Computed values

crystal; space group; method; volume [Å³/atom]; lab value
TaNbW2S2O6; Cm; DFT (r2SCAN); 13.2; -
GeHfO6SnZn; R3, #146; DFT-PBEsol; 12.1; -
CoCuSi2; Pmn21, #31; MACE-MPA-0 (machine-learned potential); 12.5; -
ordered WS1.5Se0.5; Pm, #6; MACE-MPA-0+D3(BJ) (machine-learned potential); 18.3; -
ordered Al0.25In0.75N; P-43m, #215; PET-OMat-S (machine-learned potential); 14.5; -
orthorhombic nickel germanide; -; PET-OMat-S (machine-learned potential); 13.6; volume 13.40 Å³/atom (diffraction)
BiSb3Te6; Pm, #6; PET-OMat-S+D3(BJ) (machine-learned potential); 32.5; -
Ge3H4SnV4; P-6m2, #187; DFT-PBEsol; 10.8; -
C5Hf4Nb; I4/mmm, #139; PET-OMat-S (machine-learned potential); 12.3; -
Zr2TiC3; Immm; PET-OMAD-S (machine-learned potential); 11.8; -
Hf3N8Si3; P-6, #174; SevenNet-l3i5 (machine-learned potential); 13.8; -
Ga2AsSb; P3m1; DFT-PBE; 26.8; -
AgCoSn2; Pmn21, #31; DFT-PBE; 20.1; -
HfTi2N3; Immm; PET-MAD-S 1.6 (machine-learned potential); 10.3; -
GeMoSi; I4mm, #107; DFT-PBE; 14.5; -
MoNbO10VW; Pmm2, #25; CHGNet 0.3.0 (machine-learned potential); 14.4; -